Computed values

compound & symmetry & case & method & remark & result & experiment \\
\hline
BeCdPo₂ & I4̄2d & - & r²SCAN+rVV10 & - & density ρ 7.32 g/cc; signed distance to the hull of all other phases (positive above) 13 meV per atom; E_coh 2.72 eV per atom & - \\
Chevrel-phase YbMo₆S₈ & - & - & r2SCAN meta-GGA & - & density ρ 6.06 g/cc; signed distance to the hull of all other phases (positive above) -27 meV per atom; E_coh 5.00 eV per atom; density of states at the Fermi level 0.79 per eV per atom & - \\
Mn₄SiSb₂ & I4/mcm & - & r2SCAN meta-GGA & - & magnetization M 0.0 μ_B/atom & - \\
WRu2Ir & Ama2 & - & r2SCAN meta-GGA & - & Fermi velocity (RMS average) 4.24 10⁵ m/s; plasma frequency ω_p along a 4.81 eV; plasma frequency along the b axis 4.49 eV; c-axis plasma energy ħω_p 4.71 eV & - \\
Rb₃Mg₃CH₃Br₈ & Ama2 & - & r²SCAN+rVV10 & - & density ρ 3.64 g/cc; signed distance to the hull of all other phases (positive above) 20 meV per atom; E_coh 3.35 eV per atom & - \\
Ba₇Ga₃ & P6₃mc & (101̄0) surface plane & r²SCAN+rVV10 & - & surface energy per unit area 0.5 J/m^2 & - \\
NaO2 & Pnnm & - & r²SCAN+rVV10 & - & bulk modulus B_0 38 GPa & - \\
KSc₂B₂O₂ & R3̄m & - & a learned potential, on slabs that it relaxed and DFT didn't & - & average surface energy of the equilibrium crystal shape from slabs relaxed with a machine-learned potential rather than DFT 1.00 J/m^2; fractional contribution of the dominant facet family to the Wulff surface area, using MLFF-relaxed rather than DFT-relaxed slabs 46 %; flatness of the Wulff construction from slabs optimized with a machine-learned interatomic potential and not with DFT 2.29; elongation of the Wulff construction from slabs optimized with a machine learning interatomic potential but not with DFT 1; Wulff shape sphericity (MLIP-relaxed slabs, no DFT relaxation) 0.78 & - \\
Bi₇Ir(PO₄)₈ & P1 & - & r²SCAN+rVV10 & - & heat of formation -2.0 eV per atom & - \\
Li₃Zn₂FeO₆ & C2/m & - & r²SCAN+U & - & largest atomic magnetic moment 2.82 Bohr magnetons; magnetization 0.00 T; lowest energy among non-FM spin configurations, referenced to FM -3 meV per magnetic atom & - \\
Rh₇AsP₃ & R3m & - & r2SCAN meta-GGA & - & volume per atom 15 Å^3/atom & - \\
Sc₃HfC₂ & R3̄m & - & r2SCAN meta-GGA & the magnetic order is undecided & largest atomic magnetic moment 0.43 Bohr magnetons; magnetization 0.00 T; unsigned degree of spin polarisation at E_F 0.00 %; lowest energy among non-FM spin configurations, referenced to FM -1 meV per magnetic atom & - \\
K₃Mn₂HfO₆ & C2 & - & r²SCAN+U & - & calculated band-gap energy 1.2 eV & - \\
In₁₅Se₁₄ & R3̄ & - & r²SCAN+rVV10 & - & bulk modulus B_0 17 GPa & - \\
3R-silver iron oxide & - & - & r²SCAN+U & - & largest atomic magnetic moment 4.01 Bohr magnetons; magnetization 0.00 T; lowest energy among non-FM spin configurations, referenced to FM -12 meV per magnetic atom & - \\
Zr₁₅Ag₂Hg₂Sn & P4₂/m & (110) surface plane & r²SCAN+rVV10 & - & surface energy per unit area 2.0 J/m^2 & - \\
Mg₃Co₂Mn₂O₈ & C2/m & - & r²SCAN+U & - & heat of formation -2.2 eV per atom & - \\
Cs₈Pb₇HgBr₂₄ & P1̄ & - & r²SCAN+rVV10 & - & shear modulus G 6 GPa; elastic modulus 18 GPa & - \\
BaSrSiO₄ & P2₁2₁2₁ & - & DFT (PBEsol) & - & volume per atom 15 Å^3/atom & - \\
zavaritskite (bismuthyl fluoride) & P4/nmm & - & HSE06 hybrid DFT & - & calculated E_g^dir 4.53 eV & band gap 3.4 eV \\
Th₇Ge₂S₆ & Fm3̄m & - & r2SCAN meta-GGA & - & density ρ 8.23 g/cc; signed distance to the hull of all other phases (positive above) 45 meV per atom; E_coh 6.25 eV per atom; density of states at the Fermi level 0.57 per eV per atom & - \\
Y₈Al₁₆PN₂₃ & Pm & - & r²SCANh & - & volume per atom 13 Å^3/atom & - \\
ReCl₃ (trirhenium nonachloride) & P2₁/m & - & r²SCAN+rVV10 & - & volume per atom 25 Å^3/atom & ReCl3 (R-3m): volume 26.13 Å³/atom (diffraction) \\
MgCd₂ZnS₄ & Pc & - & r2SCAN meta-GGA & - & volume per atom 23 Å^3/atom & - \\